Calculated properties

With EAM (force field), we obtain for Fe2PtNi5 (Pmmm, orthorhombic) (remark: without LO-TO splitting) a highest-frequency Γ mode without LO–TO splitting of 304 cm⁻¹.
Calculations on ordered InP0.5As0.5 (P-4m2, tetragonal) ([001] axis strained uniaxially by +0.75%) with DFT-PBEsol yield a total energy per atom referenced to zero strain of 0.246 meV/atom and a uniaxial tensile stress (negative in compression) of 0.385 GPa.
With PBE+D3, we obtain for LiH (Fm-3m) (remark: without LO-TO splitting) a highest-frequency Γ mode without LO–TO splitting of 661 cm⁻¹. When LiH (Fm-3m) is measured, the highest zone-centre phonon is 592 cm⁻¹ (zone-centre TO phonon).
Calculations on HgMg4Te5 (I-4) with DFT-PBEsol yield a calculated direct gap E_g,dir of 1.680 eV.
With rev-vdW-DF2, we obtain for hexagonal BN a calculated VBM–CBM gap of 3.48 eV. Experiment gives it a band gap of 5.8 eV (hexagonal, 298 K).
Calculations on C5Si (P3m1) with GW (G0W0 from PBEsol) yield a calculated VBM–CBM gap of 2.31 eV.
Calculations on Ba4VMo2O12 (C2/m, monoclinic) with PBE+U yield an enthalpy of formation of -2.79 eV atom⁻¹.
With HSE06@PBE, we obtain for HgMg2S3 (P63mc, hexagonal) a calculated VBM–CBM gap of 2.03 eV.
With LDA (VWN), we obtain for W3NbS8 (P-6m2, hexagonal) a calculated VBM–CBM gap of 0.00 eV.
Calculations on Zn2InAlO5 (P63/mmc, hexagonal) ((0001) in-plane biaxial strain of +1%) with DFT-r2SCAN yield a mean atomic volume of 11.5 Å3/atom.
With PET-OMat-S (machine-learned potential), we obtain for Y2AlN3 (P-3m1, trigonal) (at a pressure of 10 GPa) a K_0 of 207 GPa.
Calculations on HfSn3S4O4 (Cmmm) with DFT-PBE yield a mean atomic volume of 17.4 Å3/atom.
Calculations on ordered TaS0.5Se1.5 (P3m1, trigonal) with DFT-r2SCAN (remark: doubtful: it includes the strain energy of another functional's geometry) yield an enthalpy of formation of -0.97 eV atom⁻¹.
With optB88-vdW, we obtain for Co2PdFe (P21/m) a DOS near E_F (about ±0.2 eV) of 1.098 states/eV per atom, an electron spin polarization in an energy window around E_F of -70.60 % and a largest atomic spin magnetic moment of 2.573 μB.
With DFT (LDA), we obtain for NaBa3BiO6 (R-3c) (-2% uniaxial strain along [1-100]) a unit-cell parameter c of 12.06 angstrom, a D_calc of 6.741 g/cm³, an average nearest-neighbor distance of 2.279 angstrom, a min. Na–1NN distance of 2.443 angstrom, a maximum first-shell Na–neighbour separation r_max of 2.478 angstrom and a strain averaged over the two transverse directions of 0.631 %.
Calculations on TiWCu3Ni3 (Pmm2, orthorhombic) with DFT-PBE yield an enthalpy of formation of 0.08 eV atom⁻¹.
Calculations on ordered In0.5Ga0.5As (R-3m, rhombohedral) with DFT-r2SCAN yield a DOS near E_F (about ±0.2 eV) of 0.529 states/eV per atom.
Calculations on α-Sn with DFT-PBEsol yield a mean atomic volume of 35.0 Å3/atom. When it is measured, the volume is 34.19 Å³/atom (diffraction).
Calculations on Pb2HfZrO6 (P4/mmm, tetragonal) with DFT-r2SCAN yield a D_calc of 9.090 g/cm³, an average nearest-neighbor distance of 2.240 angstrom, a lattice parameter along the a axis of 4.145 angstrom, a unit-cell parameter c of 8.293 angstrom and an average of the 6 shortest interatomic distances from the Zr site of 2.077 angstrom.
With DFT-r2SCAN, we obtain for PtCu (P3m1, trigonal) ((0001) in-plane biaxial strain of +2.25%) a DOS near E_F (about ±0.2 eV) of 0.566 states/eV per atom, a total energy per atom referenced to zero strain of 15.41 meV/atom and an average in-plane stress (tensile positive) of 7.679 GPa.
With PBE0@PBE, we obtain for B1 LiCl a calculated VBM–CBM gap of 8.66 eV. In experiments on it, the band gap is 9.4 eV (rock salt, mostly low-temperature values).
Calculations on La4Hf3O12 (R-3) (on the lattice of La4Ti3O12) with DFT-PBE yield a calculated VBM–CBM gap of 4.40 eV.
Calculations on Pt2NiCu (P-6m2, hexagonal) with SevenNet-0 (machine-learned potential) yield a mean atomic volume of 13.9 Å3/atom.
Calculations on a 2D sheet of Hf2ZrSe6 (biaxial in-plane strain ε = -1.5%) with DFT-PBEsol yield a calculated VBM–CBM gap of 0.17 eV.
Calculations on HfAg3 (Pm-3m) with PET-OMat-S (machine-learned potential) yield a K_0 of 102 GPa.
Calculations on Sc2AlN3 (Imm2, orthorhombic) with PW91 yield a m_h* (harmonic average over directions) of 2.128 m_0.
Calculations on Al2SeS (P63mc) with PET-MAD-S 1.6+D3(BJ) (machine-learned potential) yield an elastic modulus C44 of 7.81 GPa and a polycrystalline Poisson's ratio ν (Hill average) of 0.261.
With DFT (LDA), we obtain for ZrTe2 (P-3m1, trigonal) a mean atomic volume of 28.3 Å3/atom.
Calculations on Ga7Te10 (R32, rhombohedral) ((0001) in-plane biaxial strain of -2%) with DFT-PBE yield a m_h* (harmonic average over directions) of 1.926 m_0, a total energy per atom referenced to zero strain of 3.529 meV/atom and an average in-plane stress (tensile positive) of -0.769 GPa.
With SevenNet-0 (machine-learned potential), we obtain for SnGe (P3m1) a mean atomic volume of 30.1 Å3/atom.
With SevenNet-l3i5 (machine-learned potential), we obtain for CuPt-ordered GaP0.5As0.5 (in the unit cell of Al2PAs) (remark: without LO-TO splitting) a highest-frequency Γ mode without LO–TO splitting of 328 cm⁻¹.
With DFT-r2SCAN, we obtain for Cu2ZnSnSe4 (I-42m) a softest optical mode frequency at q = 0 (negative if unstable) of 59.15 cm⁻¹.